With r²SCAN, we obtain for alpha-GaAgO2 a density of 7.27 g/cc, an energy above the convex hull of competing phases of -63 meV per atom and a cohesion energy of 4.27 eV/atom. With r²SCAN, we obtain for V2SnO4 (P1) a volume per atom of 14.7 Å³ per atom. Calculations on SrIrIn4 (Pmma) with r²SCAN yield a density of 8.44 g/cc, an energy above the convex hull of competing phases of -23 meV per atom, a cohesion energy of 3.57 eV/atom and a D(EF) of 0.23 per eV per atom. With r²SCAN+rVV10, we obtain for CdAg2GeTe4 (I-4) a G of 14 GPa and an elastic modulus (E) of 37 GPa. With r²SCAN, we obtain for AgY4Na3Se4S4 (Cm) a G of 27 GPa and an elastic modulus (E) of 68 GPa. Calculations on Sr3As2O6 (R-3c) with r²SCAN yield an E_form of -2.46 eV/atom. With r²SCAN, we obtain for Nb2Ag2Hg7Pb5S4 (P3m1) a volume per atom of 24.3 Å³ per atom. Calculations on Rh8Ni (I4/mmm) with r²SCAN yield a volume per atom of 13.4 Å³ per atom. With r²SCAN, we obtain for Zr2InSiS2 (P-3m1) a net spin moment of 0.00 μ_B/atom. With r²SCAN, we obtain for Ruddlesden-Popper PbBa2O4 (I4/mmm) a G of 48 GPa and an elastic modulus (E) of 123 GPa. With r²SCAN+rVV10, we obtain for PdBi (P63/mmc) a net spin moment of 0.00 μ_B/atom. Calculations on the (201) surface of Cs3Ag2H4Br4F5 (P-42m) with r²SCAN+rVV10 (remark: perhaps lowered by a distortion) yield a surface energy σ of 0.27 J/m2. With r²SCAN, we obtain for ZnSrF4 (I41/a) a volume per atom of 14.4 Å³ per atom. In the lab, ZnSrF4 (I41/a) shows a volume of 14.42 Å³/atom (diffraction). With HSE06, we obtain for ScAsO4 (P21/c) a theoretical energy band gap of 3.92 eV. Calculations on AgS3O10 (C2/c) with r²SCAN yield a K0 of 22 GPa. Calculations on NiCo4MnYb3 (Imma) with r²SCAN yield a maximum atomic magnetic moment μ_max of 3.40 Bohr magnetons, a net magnetization of 0.80 T, an absolute spin polarisation at the Fermi level of 80 % and an energy by which FM order is favored over the best competing order of 41 meV per magnetic atom. Calculations on Co3ReGe5Te3 (Pc) with r²SCAN yield a density of 8.31 g/cc, an energy above the convex hull of competing phases of 154 meV per atom and a cohesion energy of 3.96 eV/atom. Calculations on In2Li5SbTe2Se2S4 (P2) with r²SCAN+rVV10 yield a G of 14 GPa and an elastic modulus (E) of 36 GPa. Calculations on ScCuBaS3 (Cmcm) with r²SCAN yield a density of 4.43 g/cc, an energy above the convex hull of competing phases of -67 meV per atom and a cohesion energy of 5.02 eV/atom. With r²SCAN, we obtain for Ti3Mo2Si3C (P63/mcm) a G of 132 GPa and an elastic modulus (E) of 326 GPa. With r²SCAN+U+rVV10, we obtain for Mo2Ni6Sb2O17 (R32) a density of 5.52 g/cc and an energy above the convex hull of competing phases of 60 meV per atom. Calculations on Ga24In7AgO48 (P1) with HSE06 yield an E_form of -1.80 eV/atom. With r²SCAN, we obtain for AlGaFeSe4 (P222) a K0 of 47 GPa. Calculations on a (001) slab of Li4O3H2 (I4/mmm) with band alignment in G0W0 (on r²SCAN's bands) yield an IP (G0W0, most stable surface) of 6.48 eV and a G0W0 electron affinity of -1.00 eV. Calculations on Al4Nb2La (I4/mmm) with r²SCAN yield a net spin moment of 0.00 μ_B/atom. With r²SCAN+rVV10, we obtain for Ta3CsTe3 (P21/m) a density of 8.18 g/cc, an energy above the convex hull of competing phases of 16 meV per atom, a cohesion energy of 5.32 eV/atom and a D(EF) of 0.50 per eV per atom. With r²SCAN+rVV10, we obtain for a (01-18) slab of MnZnTe2 (R3m) a surface energy σ of 0.47 J/m2. Calculations on interstitial Na in Na3Sb3O6(AsO4)2 (P21/c) with r²SCAN yield a Na binding energy (one added atom) of 0.83 eV, a ΔV on adding one Na atom of 25.1 Å^3, an intercalation voltage for one added Na atom of 0.83 V, a M_tot(host cell + one Na atom) − M_tot(host cell) of 0.00 Bohr magnetons and a Na intercalation onset voltage of 0.83 V. With r²SCAN+rVV10, we obtain for ordered Na0.5Li0.5Ga2 (Immm) an elongation of the equilibrium crystal shape of 1.04, a flatness of the Wulff polyhedron of 1.25, a proportion of the equilibrium particle surface occupied by the dominant facet type of 23 %, an average surface energy γ_avg of the Wulff particle of 0.73 J/m2, a 5 nm particle formation energy of -0.097 eV/atom and a Wulff shape sphericity Ψ of 0.95. Calculations on a neutral O-site vacancy in Ta4Ti6Hg4O25 (P2/c) (O-rich) with r²SCAN+U yield an E_form of 0.76 eV. Calculations on Sc3As2 (Pnma) with r²SCAN yield a density of 4.62 g/cc, an energy above the convex hull of competing phases of -10 meV per atom, a cohesion energy of 4.89 eV/atom and a D(EF) of 0.58 per eV per atom. With r²SCAN+D4, we obtain for GeTe2 (P42/nmc) (no spin) a volume per atom of 33.0 Å³ per atom.